Computed values

[MACE-MPA-0 (machine-learned potential)] trigonal Fe3Pt2Ni5 in P3m1, trigonal: C44 = 53.23 GPa, Poisson's ratio (Voigt–Reuss–Hill average) = 0.346, polycrystalline P-wave velocity = 4.989 km s⁻¹, isotropic aggregate VS = 2.421 km s⁻¹, Debye temperature ΘD from the average sound velocity = 347.9 K
[HSE06+D3] beta-GaSe, under uniaxial strain of -2% in the [11-20] direction: average volume per atom = 24.8 Å³ per atom [expt.: unstrained GaSe (P63/mmc): volume 24.13 Å³/atom (diffraction)]
[PBEsol] monoclinic Ti6C3S2 in C2/m, monoclinic: average volume per atom = 12.8 Å³ per atom
[r2SCAN] orthorhombic La2GaTe in Cmcm, orthorhombic: electronic DOS in a window of about ±0.2 eV centered on the Fermi energy = 0.663 states/eV per atom, Hill shear modulus = 30.16 GPa, Young's modulus E in the Hill approximation = 76.47 GPa, Poisson's ratio (Voigt–Reuss–Hill average) = 0.268, polycrystalline P-wave velocity = 3.903 km s⁻¹, isotropic aggregate VS = 2.198 km s⁻¹
[HSE06] orthorhombic ZnCoO2 in Pmmm, orthorhombic: magnetization M = 0.00 μB/atom
[r2SCAN] rhombohedral Ga4NAs2P in R3m, rhombohedral: calculated E_gap = 0.00 eV
[HSE06] cubic InNiF3 in Pm-3m, cubic: calculated E_gap = 3.07 eV
[CHGNet 0.3.0 (machine-learned potential)] In4AlP4Sb in Imm2: average volume per atom = 26.6 Å³ per atom
[r2SCAN] orthorhombic TaCoSi in Pnma, orthorhombic: a-axis length = 6.183 Å, b-axis lattice constant = 3.631 Å, unit-cell edge length c = 6.976 Å, calculated density = 11.36 g/cm³, average nearest-neighbor distance ⟨dNN⟩ = 2.384 Å, min. NN distance for Co = 2.272 Å
[HSE06] monoclinic ScCuV2O7 in C2, monoclinic: calculated smallest direct gap = 2.356 eV
[RPA@r2SCAN] NbWNi2Rh2 in Imm2: ΔHf = -0.05 eV per atom
[rev-vdW-DF2] 1T-Nb2CS2, applied [1-100]–[0001] shear of +2.25%: electronic DOS in a window of about ±0.2 eV centered on the Fermi energy = 0.289 states/eV per atom, total energy per atom referenced to zero strain = 0.545 meV/atom, shear stress τ = 0.489 GPa
[HSE06] tetragonal Sn2ZrPbO6 in P4mm, tetragonal, 7.5 GPa: calculated E_gap = 2.74 eV
[LAK] tetragonal AlIrLi2 in I4/mmm, tetragonal, same cell size and shape as MgIrLi2 (remark: doubtful): electronic DOS in a window of about ±0.2 eV centered on the Fermi energy = 0.371 states/eV per atom, mean Fermi velocity ⟨vF⟩ = 6.921 10⁵ m/s
[HSE06] trigonal MgCu5S5Se in P3m1, trigonal, (0001) biaxial strain, ε∥ = +1.5%, ε⊥ = 0: calculated E_gap = 0.00 eV
[AM05] monoclinic InGa3N3Sb in Cm, monoclinic, (001)-plane biaxial strain: -2.4% (remark: doubtful): total energy per atom referenced to zero strain = 5.539 meV/atom